Simulation summary

WAlN2 [P3m1], (11-20)-oriented surface, slab thickness = 7.5 Å by PET-OMat-S (machine-learned potential) -> γ_surf 1.55 J/m^2
VSeTe [P-3m1], 2D slab, 4 monolayers by PBE+D3(BJ) -> maximum local spin moment 0.831 μB
InTaS2Se2 [Pm] by PBE+D3(BJ) -> computed occupied-unoccupied gap 0.015 eV
Ga2AlBSb4 [R3m], neutral Ga vacancy (site 2 of 2), 32-atom cell, from the pure elements by LDA (remark: doubtful: it includes the strain energy of another functional's geometry) -> energy of formation 1.70 eV
CoPd2Ni [Pmm2], (110) surface, 8.5 Å film by RPBE -> DOS within ~0.2 eV of E_F 1.179 states/eV per atom, spin polarisation near the Fermi level -73.19 %, maximum local spin moment 2.014 μB
β-indium monoselenide, substitutional S impurity at the Se site (S_Se), 1/16 substitution by PBE+D3(BJ) -> computed max. energy gap near E_F 0.462 eV, computed occupied-unoccupied gap 0.462 eV [observed: undoped InSe (P63/mmc): band gap 1.27 eV (300 K, optical absorption)]
lead iodide (PbI2), 2D slab by PBE -> valence band maximum below the vacuum level 6.38 eV
ordered PtS0.5SeTe0.5 [P3m1], 2D slab, 1-layer by vdW-DF-cx (remark: doubtful) -> electron affinity 4.73 eV